Calculated properties

Ba2CuWO6 (space group I4/mmm); DFT-PBEsol; density of states within about 0.2 eV of the Fermi level 0.259 states/eV per atom
hexagonal ordered Ta0.5Nb0.5S2 (space group P-6m2); LAK; density of states within about 0.2 eV of the Fermi level 0.779 states/eV per atom
trigonal Ge2Sn (space group P-3m1); LDA (VWN); density of states within about 0.2 eV of the Fermi level 0.067 states/eV per atom
rhombohedral ordered Zr0.5Ti0.5N (space group R-3m); DFT-PBEsol; density of states within about 0.2 eV of the Fermi level 0.385 states/eV per atom; mean Fermi velocity 6.841 10⁵ m/s
orthorhombic intermetallic W2Mo (space group Fmmm); DFT-PBEsol; density of states within about 0.2 eV of the Fermi level 0.522 states/eV per atom
KCoMnAs2 (space group I-4m2); DFT-PBEsol; density of states within about 0.2 eV of the Fermi level 0.383 states/eV per atom; spin polarisation near the Fermi level -29.67 %; largest spin moment on one atom 2.058 μB
C15 ScAl2 (space group Fd-3m), at 10 GPa; DFT-r2SCAN; density of states within about 0.2 eV of the Fermi level 0.542 states/eV per atom
NbWS2Se2 (space group P-6m2); DFT-r2SCAN; density of states within about 0.2 eV of the Fermi level 0.428 states/eV per atom
trigonal GaBNSb (space group P3m1), +1.8% shear strain between [11-20] and [1-100]; DFT-PBEsol; density of states within about 0.2 eV of the Fermi level 0.141 states/eV per atom; energy relative to the unstrained cell 1.210 meV/atom; shear stress 1.343 GPa
WPbS2Se2 (space group P3m1); rev-vdW-DF2; density of states within about 0.2 eV of the Fermi level 0.607 states/eV per atom
orthorhombic intermetallic LaPd (space group Cmcm), on the lattice of LaAu; DFT-PBEsol; density of states within about 0.2 eV of the Fermi level 0.810 states/eV per atom; mean Fermi velocity 4.660 10⁵ m/s
orthorhombic intermetallic MnFePtNi (space group Pmmm), +2.4% biaxial strain in the (010) plane; DFT-PBEsol; density of states within about 0.2 eV of the Fermi level 1.072 states/eV per atom; mean Fermi velocity 2.951 10⁵ m/s; spin polarisation near the Fermi level -42.72 %; largest spin moment on one atom 3.312 μB
Ga2AlN2As (space group P3m1), +3.6% uniaxial strain along [11-20], other dimensions held; DFT-PBE; density of states within about 0.2 eV of the Fermi level 0.119 states/eV per atom; energy relative to the unstrained cell 9.182 meV/atom; uniaxial stress, positive in tension 5.785 GPa
orthorhombic Y2BAlN4 (space group Pmm2); DFT (LDA); density of states within about 0.2 eV of the Fermi level 0.043 states/eV per atom
tetragonal strontium tungsten oxide (Sr2WO4) (space group I4/mmm), at 6 GPa; revPBE; density of states within about 0.2 eV of the Fermi level 0.308 states/eV per atom
rhombohedral silver chloride (Ag2Cl3) (space group R-3c), on the lattice of Ag2Br3; DFT-PBEsol; density of states within about 0.2 eV of the Fermi level 1.246 states/eV per atom
α′-InAg3 (space group Pm-3m); DFT-r2SCAN; density of states within about 0.2 eV of the Fermi level 0.286 states/eV per atom; shear modulus (Hill average) 23.79 GPa; Young's modulus (Hill average) 65.75 GPa; energy relative to the P-6m2 structure -72.77 meV/atom; Poisson's ratio (Hill average) 0.382; longitudinal speed of sound in a polycrystal 3.547 km/s; vs observed: InAg3 (alloy, P63/mmc): Young's modulus = 82.3 GPa (303 K, nanoindentation)
tetragonal ordered Zn0.5Cd0.5Se (space group P4mm), on the lattice of SnCdSe2; r²SCAN+rVV10; density of states within about 0.2 eV of the Fermi level 0.364 states/eV per atom; mean Fermi velocity 4.304 10⁵ m/s
rhombohedral Hf2CN (space group R-3m), +1% biaxial strain in the (11-20) plane; DFT-PBE; density of states within about 0.2 eV of the Fermi level 0.226 states/eV per atom; mean Fermi velocity 8.944 10⁵ m/s; energy relative to the unstrained cell 4.054 meV/atom; mean in-plane stress, positive in tension 5.399 GPa
orthorhombic yttrium germanide (YGe3) (space group Cmcm); DFT-PBEsol; density of states within about 0.2 eV of the Fermi level 0.321 states/eV per atom
RuCoAl2 (space group P4/mmm), at 9 GPa; DFT-PBE; density of states within about 0.2 eV of the Fermi level 0.532 states/eV per atom; mean Fermi velocity 4.083 10⁵ m/s
MnP-type NiSi (space group Pnma), -1% biaxial strain in the (001) plane; DFT (LDA); density of states within about 0.2 eV of the Fermi level 0.265 states/eV per atom; mean in-plane stress, positive in tension -3.581 GPa
TiTaC2 (space group R-3m), -1.5% biaxial strain in the (0001) plane; DFT-PBE; density of states within about 0.2 eV of the Fermi level 0.289 states/eV per atom; mean Fermi velocity 6.973 10⁵ m/s
TaWTe4 (space group P-6m2); DFT (LDA); density of states within about 0.2 eV of the Fermi level 0.532 states/eV per atom